Ga₆NP₄As (#156), under 5 GPa pressure; PET-MAD-S 1.6 (machine-learned potential); average volume per atom: 18.1 Å3/atom
CsCl-type RuSi (Pm-3m); LDA (remark: doubtful: it includes the strain energy of another functional's geometry); E − E(P4/nmm): -191.3 meV/atom
SnInTe₂ (#123); mBEEF; electronic DOS in a window of about ±0.2 eV centered on the Fermi energy: 0.406 states/eV per atom; mean carrier speed at the Fermi energy: 6.208 10⁵ m/s
C₁₂H₁₂Cl₄AuN₂ (#2), under 1.5 GPa pressure; LDA; electronic DOS in a window of about ±0.4 eV centered on the Fermi energy: 0.111 states/eV per atom
Co₅Hf (#216); HSE; net magnetization: 1.34 μB/atom
Gd₂BaSe₃ (#12), biaxially strained by +1.6% in the (100) plane; GGA-PBEsol; largest Ba–ligand distance in the first coordination shell: 3.218 Å; out-of-plane strain normal to (100): -1.448 %
Cd₃HgS₃Te (#156), using the HgMg₃S₃Te cell parameters; WC; calculated VBM–CBM gap: 0.00 eV
Sn₂Nb₂S₇Se (#156); rVV10; average volume per atom: 22.1 Å3/atom
InAu₆Ge (#47); MACE-MPA-0 (machine-learned potential); energy relative to the I4/mmm ordering: 1.461 meV/atom
Lu₂YLa₃O₉ (#156), +1.5% axial strain in the [0001] direction; PBE0; calculated VBM–CBM gap: 6.07 eV
NiAs-type MgSe (#194); OFR2; calculated VBM–CBM gap: 2.78 eV; vs observed: MgSe (zinc blende, F-43m): band gap 4.05 eV (300 K)
C₂H₄N₄ (#14), under 1 GPa pressure; GW (G0W0@HSE06); calculated smallest direct gap: 8.039 eV
MgAu₂ (#194); EAM (force field); C11: 43.01 GPa; C12: 252.3 GPa; C13: 61.52 GPa; C33: 233.1 GPa; C44: 0.58 GPa
C₄H₁₀Br₂CuN₁₀ (#2), under 4 GPa pressure; rVV10; average volume per atom: 9.4 Å3/atom; vs observed: C4H10Br2CuN10 (P-1) at ambient pressure: volume 11.06 Å³/atom (295 K, diffraction)
SnCoAg₂S₄ (#121); LDA (remark: doubtful: it includes the strain energy of another functional's geometry); formation energy: -0.21 eV/atom
HgSrGeSe₄ (#40); PET-OMAD-S+D3(BJ) (machine-learned potential); average volume per atom: 25.8 Å3/atom; vs observed: volume 27.61 Å³/atom (293 K, diffraction)
Sc₂Sr₂O₅ (#123); GGA-PBEsol; average volume per atom: 14.2 Å3/atom
NiPtBi3 (P21/m), +1.5% uniaxial strain along [001], other dimensions held; HSE; calculated VBM–CBM gap: 0.00 eV
CuFeCo₁₀ (#8); GGA-PBEsol; average volume per atom: 10.5 Å3/atom
SiO₂ (#230), biaxially strained by +0.75% in the (111) plane; DD-PBE0; calculated smallest direct gap: 10.62 eV; vs observed: unstrained SiO2 (P42/mnm): optical gap 8.75 eV (single crystal, 290 K, optical absorption threshold)
ordered GaP₀.₇₅As₀.₂₅ (#160); r²SCAN (remark: without LO-TO splitting); highest Γ-point phonon frequency: 382 cm-1
Ni₄PtCo₄ (#139), -2.4% axial strain in the [100] direction; GGA-PBEsol; net magnetization: 1.05 μB/atom
Cu6Fe2SnS8 (P-4m2); r²SCAN (remark: not the ground state); lattice parameter a: 7.592 Å; c-axis length: 5.295 Å; theoretical density: 4.724 g cm⁻³; average nearest-neighbour interatomic distance: 2.296 Å; distance from iron to the closest atom in its first coordination shell: 2.310 Å; largest Fe–ligand distance in the first coordination shell: 2.315 Å; vs observed: a = 10.745 Å (mawsonite, tetragonal, larger tetragonal cell, c = 1071.1 pm), density 4.66 g/cm³ (mawsonite)
Sr₂SiH₈ (#12); optB88-vdW (remark: doubtful); hole effective mass (harmonic mean over directions): 2.124 m₀